Calculated properties

compound  symmetry  system  method  remark  result  observed
monoclinic GaCd$_2$LiSe$_3$S  No. 8  -  DFT (PBEsol)  -  bulk modulus 46 GPa  -
tetragonal Bi$_2$Cu$_2$O$_2$SSe  No. 99  -  MACE-MPA-0+D3(BJ) (machine-learned potential)  without LO-TO splitting  top optical phonon 416 cm-1  -
(11-20)-oriented rhombohedral OsBaF$_6$ surface  No. 148  d$_{slab}$ = 3.7 Å  DFT (r2SCAN)  -  electron affinity 4.5 eV  -
SrTiF6  -  (110) film, about 9 Å thick (on the ordered crystal's own axes)  DFT (r2SCAN)  -  ionization energy 8.4 eV  -
Rb2Li4SbBi  Pmm2  neutral Li-on-Sb antisite, 32-atom cell  hybrid DFT (HSE06)  -  theoretical widest gap near the Fermi level 0.345 eV; theoretical gap between filled and empty levels 0.000 eV; net spin moment of the cell 2 μB; largest spin moment on one atom 0.039 μB  -
orthorhombic Sr$_3$BaO$_4$  No. 65  -  DD-r2SCANH  -  theoretical widest gap near the Fermi level 5.380 eV; theoretical gap between filled and empty levels 5.380 eV  -
(100)-oriented tetragonal ZnPdSrGe$_2$ surface  No. 119  d$_{slab}$ = 4.3 Å  DFT (r2SCAN)  -  work function 3.3 eV  -
hexagonal WO$_3$  No. 191  -  DFT (r2SCAN)  -  volume 15 Å³/atom  volume 14.99 Å³/atom (diffraction)
(010)-oriented monoclinic Zn$_2$Hg$_2$STe$_3$ surface  No. 8  d$_{slab}$ = 6.5 Å  DFT (r2SCAN)  -  ionization energy 5.6 eV  -
tetragonal TaZr$_5$Ge$_4$  No. 83  neutral Zr vacancy (V$_{\mathrm{Zr}}$) (4-fold site), 30-atom supercell, referenced to the pure elements  hybrid DFT (HSE06)  doubtful: it includes the strain energy of another functional's geometry  defect formation energy 3.2 eV  -
triclinic In$_2$Ba$_4$TeSe$_7$  No. 1  -  DFT (r2SCAN)  -  energy of formation -1.6 eV/atom  -
(100)-oriented orthorhombic InPd$_2$ surface  No. 62  d$_{slab}$ = 11.3 Å  PET-OMAD-S (machine-learned potential)  -  surface energy 1.4 J/m2  -
CsCr5Se8  C2/m  neutral Cr interstitial, 28-atom cell  M06-2X  doubtful  theoretical widest gap near the Fermi level 2.475 eV; theoretical gap between filled and empty levels 2.475 eV  -
RbKCa2Sb2  P4mm  Ba substituting for Rb, 1 in 4  EV93  -  largest spin moment on one atom 0.028 μB  -
Tl2Cu2SnSe4  Fmm2  (110) surface, 16.0 Å film  SOGGA  -  ionization energy 5.1 eV  -
orthorhombic MoWTa$_2$S$_8$  No. 44  -  vdW-DF2  -  density of states within about 0.4 eV of the Fermi level 0.383 states/eV per atom  -
(11-20)-oriented rhombohedral CuCoLa$_2$O$_6$ surface  No. 148  d$_{slab}$ = 10.9 Å  DFT (PBEsol)  doubtful: the cell isn't fully relaxed  theoretical band gap 0.0 eV  -
GaFeMn$_2$  -  film, in (110) orientation,, ~8 Å thick  rMS-RPBEl  doubtful  work function 4.5 eV  -
tetragonal AlPd$_3$La$_2$Si$_4$  No. 115  -  hybrid DFT (HSE06)  -  density of states within about 0.4 eV of the Fermi level 0.265 states/eV per atom  -
orthorhombic Zn$_6$Rh$_3$TaHf$_2$  No. 35  -  PET-MAD-S 1.6 (machine-learned potential)  -  transverse speed of sound in a polycrystal 1.780 km/s; elastic Debye temperature 240.4 K  -
Ca3Cu2Ni2As4  P-3m1  -  r2SCAN+rVV10  -  density of states within about 0.4 eV of the Fermi level 0.366 states/eV per atom  -
(010)-oriented orthorhombic RhTi$_7$ surface  No. 71  d$_{slab}$ = 11.2 Å  hybrid DFT (HSE06)  -  density of states within about 0.2 eV of the Fermi level 0.916 states/eV per atom  -
rhombohedral GaZr$_2$N  No. 160  -  DFT (r2SCAN)  -  density of states within about 0.4 eV of the Fermi level 0.367 states/eV per atom  -
AlBN2  Pc  (010) surface, 5.6 Å film  hybrid DFT (HSE06)  -  theoretical smallest direct gap 4.208 eV  -
orthorhombic Al$_5$CuRh$_6$  No. 65  -  DFT (PBEsol)  -  elastic Debye temperature 500.2 K  -
(100)-oriented tetragonal AlCu$_2$LaMg surface  No. 119  d$_{slab}$ = 4.1 Å  TM  doubtful  density of states within about 0.2 eV of the Fermi level 0.967 states/eV per atom  -
Rh3Pt  Pm-3m  neutral Pt vacancy, 32-atom cell, Pt-rich  MACE-MPA-0 (machine-learned potential)  -  defect formation energy 2.0 eV  -
tetragonal In$_6$AsSb$_5$  No. 99  Pb atom occupying an In lattice site (Pb$_{\mathrm{In}}$) (next to 2 In and 8 Sb), on 1 of 12 sublattice sites  DFT (r2SCAN)  doubtful: the result may have an error that comes from the set-up or the analysis  mean distance from the doped site to its 10 nearest neighbours 3.506 Å  -
(001)-oriented tetragonal VZrGe surface  No. 139  d$_{slab}$ = 14.4 Å  PBEsol+SOC  -  work function 3.2 eV  -
(10-10)-oriented hexagonal Al$_3$RhMg$_3$Si$_2$ surface  No. 189  d$_{slab}$ = 17.4 Å  HISS  -  work function 4.0 eV  -
SrAl2S4  Cccm  neutral Al vacancy, 28-atom cell, from the pure elements  optPBE-vdW  doubtful  defect formation energy 5.5 eV  -
SrMgPdSi2  I-4m2  Co substituting for Pd, 1 in 5  DFT (r2SCAN)  -  substitution energy 1.6 eV  -